Formula; Space group; System; Theory; Remark; Result; measured
sulvanite NbCu3S4; -; -; GGA-PBEsol; -; "density 4.289 g/cm^3; average nearest-neighbor distance 2.316 angstrom; lattice constant a 5.422 angstrom; mean bond length between the Nb site and its 4 nearest neighbours 2.305 angstrom"; a = 5.501 Å (powder XRD)
ZrNb2MoN4; P3m1; -; r²SCAN; -; "density 8.110 g/cm^3; average nearest-neighbor distance 2.217 angstrom; lattice constant a 2.949 angstrom; c-axis lattice parameter 11.66 angstrom; mean bond length between the Nb site and its 6 nearest neighbours 2.227 angstrom"; -
NiCo2Nb; P4/mmm; -; GGA-PBE; -; "density 8.855 g/cm^3; average nearest-neighbor distance 2.507 angstrom; lattice constant a 2.671 angstrom; mean bond length between the Ni site and its 8 nearest neighbours 2.452 angstrom"; -
kesterite SnCu2MgS4; -; -; GGA-PBEsol; -; "density 4.087 g/cm^3; average nearest-neighbor distance 2.321 angstrom; lattice constant a 5.424 angstrom; c-axis lattice parameter 11.00 angstrom; mean bond length between the Cu site and its 4 nearest neighbours 2.284 angstrom"; -
Zr2LaKO6; Pmm2; -; GGA-PBEsol; -; "density 5.397 g/cm^3; average nearest-neighbor distance 2.177 angstrom; lattice constant a 4.093 angstrom; lattice constant b 8.299 angstrom; c-axis lattice parameter 4.135 angstrom; mean bond length between the Zr site and its 6 nearest neighbours 2.080 angstrom"; -
HgSn2SeTe2; P-3m1; -; GGA-PBE; -; "density 7.178 g/cm^3; average nearest-neighbor distance 3.079 angstrom; lattice constant a 4.419 angstrom; c-axis lattice parameter 10.56 angstrom; mean bond length between the Hg site and its 6 nearest neighbours 3.115 angstrom"; -
HfBaS2; R3m; -; GGA-PBEsol; -; "density 5.334 g/cm^3; average nearest-neighbor distance 2.547 angstrom; lattice constant a 4.186 angstrom; c-axis lattice parameter 23.39 angstrom; mean radius of the first coordination shell around the sulfur site 2.460 angstrom"; -
AlGa4InSb6; P3m1; -; r²SCAN; -; "density 5.306 g/cm^3; average nearest-neighbor distance 2.677 angstrom; lattice constant a 4.379 angstrom; c-axis lattice parameter 21.70 angstrom; mean bond length between the Sb site and its 4 nearest neighbours 2.693 angstrom"; -
Ta2LiCsO6; Fm-3m; -; GGA-PBEsol; -; "density 7.652 g/cm^3; average nearest-neighbor distance 2.175 angstrom; lattice constant a 8.036 angstrom; mean bond length between the Cs site and its 12 nearest neighbours 2.841 angstrom"; -
Pb7SiC8; P3m1; -; rev-vdW-DF2; -; "density 9.339 g/cm^3; average nearest-neighbor distance 2.140 angstrom; lattice constant a 3.282 angstrom; c-axis lattice parameter 30.02 angstrom; mean radius of the first coordination shell around the lead site 2.255 angstrom"; -
SnAlTa6C4; P-6m2; -; r²SCAN; -; "density 13.01 g/cm^3; average nearest-neighbor distance 2.314 angstrom; lattice constant a 3.124 angstrom; c-axis lattice parameter 19.34 angstrom; mean bond length between the Sn site and its 6 nearest neighbours 2.985 angstrom"; -
RuNiCu2; P4/mmm; at 6 GPa; GGA-PBE; -; "density 10.04 g/cm^3; average nearest-neighbor distance 2.508 angstrom; mean bond length between the Cu site and its 14 nearest neighbours 2.701 angstrom"; -
Zn6CdBeS8; P-42m; -; GGA-PBE; -; "density 3.992 g/cm^3; average nearest-neighbor distance 2.302 angstrom; lattice constant a 5.429 angstrom; c-axis lattice parameter 10.87 angstrom; mean bond length between the Be site and its 4 nearest neighbours 2.152 angstrom"; -
VMnN2Br2; P-6m2; -; rev-vdW-DF2; -; "density 4.724 g/cm^3; average nearest-neighbor distance 2.129 angstrom; lattice constant a 3.315 angstrom; c-axis lattice parameter 10.85 angstrom; mean bond length between the Mn site and its 6 nearest neighbours 2.605 angstrom"; -
ordered PbGe2.5Si2.5; P3m1; -; GGA-PBE; -; "density 5.060 g/cm^3; average nearest-neighbor distance 2.485 angstrom; lattice constant a 4.126 angstrom; c-axis lattice parameter 20.43 angstrom; mean bond length between the Pb site and its 4 nearest neighbours 2.650 angstrom"; -
MgSnO3; Pm-3m; -; GGA-PBE; -; "density 4.840 g/cm^3; average nearest-neighbor distance 2.183 angstrom; lattice constant a 4.032 angstrom; mean bond length between the Mg site and its 12 nearest neighbours 2.851 angstrom"; -
ordered Fe2Sb0.5P0.5; P4mm; -; GGA-PBE; -; "density 7.711 g/cm^3; average nearest-neighbor distance 2.346 angstrom; lattice constant a 3.679 angstrom; c-axis lattice parameter 11.97 angstrom; mean bond length between the Sb site and its 9 nearest neighbours 2.608 angstrom"; -
cubic BaZrO3; Pm-3m; -; GGA-PBE; -; "density 6.063 g/cm^3; average nearest-neighbor distance 2.291 angstrom; lattice constant a 4.231 angstrom; mean bond length between the Zr site and its 6 nearest neighbours 2.116 angstrom"; density 6.26 g/cm³ (cubic, theoretical density), a = 4.192 Å (cubic perovskite)
AuLi; I4_1/amd; -; GGA-PBEsol; -; "density 10.74 g/cm^3; average nearest-neighbor distance 2.746 angstrom; lattice constant a 4.673 angstrom; c-axis lattice parameter 5.774 angstrom; smallest separation between any gold atom and another atom 2.746 angstrom"; -
MoReO6; P4mm; -; GGA-PBEsol; -; "density 5.814 g/cm^3; average nearest-neighbor distance 1.841 angstrom; lattice constant a 5.330 angstrom; c-axis lattice parameter 3.801 angstrom; mean bond length between the Re site and its 5 nearest neighbours 1.863 angstrom"; -
PbRu4Si3; R3; -; r²SCAN; -; "density 9.858 g/cm^3; average nearest-neighbor distance 2.443 angstrom; lattice constant a 6.789 angstrom; c-axis lattice parameter 8.808 angstrom; mean bond length between the Pb site and its 13 nearest neighbours 2.867 angstrom"; -
Ga6CuCo; P-6m2; -; GGA-PBEsol; -; "density 7.372 g/cm^3; average nearest-neighbor distance 2.504 angstrom; lattice constant a 4.196 angstrom; c-axis lattice parameter 7.988 angstrom; mean bond length between the Co site and its 11 nearest neighbours 2.628 angstrom"; -
InGaAl2Se6; P-3m1; -; GGA-PBEsol; -; "density 5.037 g/cm^3; average nearest-neighbor distance 2.523 angstrom; lattice constant a 3.845 angstrom; c-axis lattice parameter 18.34 angstrom; mean radius of the first coordination shell around the selenium site 2.537 angstrom"; -
InBN2; R3; -; PBE+D3(BJ); -; "density 5.137 g/cm^3; average nearest-neighbor distance 1.635 angstrom; lattice constant a 5.127 angstrom; c-axis lattice parameter 19.63 angstrom; mean bond length between the In site and its 3 nearest neighbours 2.074 angstrom"; -
Al4W; I4/m; biaxially strained by -2.4% in the (100) plane; GGA-PBE; doubtful: the cells may differ in a second way, such as a distortion that only some of them made, so their differences needn't come from the stated change; "density 6.362 g/cm^3; average nearest-neighbor distance 2.659 angstrom; shortest Al–neighbor distance in the first coordination shell 2.603 angstrom; maximum first-shell Al–neighbour separation r_max 3.153 angstrom; lattice strain perpendicular to the (100) planes 3.391 %"; unstrained Al4W (Cm): density 6.04 g/cm³ (X-ray)
rock-salt InN; -; initially in the B1 phase; GGA-PBE; -; "density 8.243 g/cm^3; average nearest-neighbor distance 2.350 angstrom; lattice constant a 4.700 angstrom; smallest separation between any indium atom and another atom 2.350 angstrom"; InN (wurtzite, P63mc): density 6.99 g/cm³
NbSSe; P-3m1; -; PBE+D3(BJ); -; "density 5.665 g/cm^3; average nearest-neighbor distance 2.504 angstrom; lattice constant a 3.366 angstrom; c-axis lattice parameter 12.19 angstrom; mean bond length between the Nb site and its 6 nearest neighbours 2.529 angstrom"; -
PdSrO2; P4/mmm; -; GGA-PBEsol; -; "density 6.772 g/cm^3; average nearest-neighbor distance 2.176 angstrom; lattice constant a 4.045 angstrom; c-axis lattice parameter 3.388 angstrom; mean bond length between the Sr site and its 4 nearest neighbours 2.638 angstrom"; -
SnAl2SrO6; R32; -; GGA-PBE; -; "density 5.493 g/cm^3; average nearest-neighbor distance 1.983 angstrom; lattice constant a 5.317 angstrom; c-axis lattice parameter 13.20 angstrom; mean bond length between the Sn site and its 3 nearest neighbours 2.064 angstrom"; -
Al3N2As; P3m1; -; GGA-PBE; -; "density 3.656 g/cm^3; average nearest-neighbor distance 1.997 angstrom; lattice constant a 3.321 angstrom; c-axis lattice parameter 8.745 angstrom; mean bond length between the As site and its 4 nearest neighbours 2.386 angstrom"; -
Zr2CaBaO6; P4/mmm; -; GGA-PBE; -; "density 5.200 g/cm^3; average nearest-neighbor distance 2.244 angstrom; lattice constant a 4.176 angstrom; c-axis lattice parameter 8.348 angstrom; mean bond length between the Ca site and its 12 nearest neighbours 2.910 angstrom"; -
M'-TaYO4; -; -; GGA-PBEsol; -; "density 7.661 g/cm^3; average nearest-neighbor distance 1.977 angstrom; lattice constant a 5.100 angstrom; lattice constant b 5.412 angstrom; c-axis lattice parameter 5.281 angstrom; angle between the a and c axes of the conventional cell 96.72 deg"; "a = 5.108 Å (powder XRD, on the paper's own axes); TaYO4 (M' monoclinic, P2/c): density 7.55 g/cm³ (lightly doped phosphor)"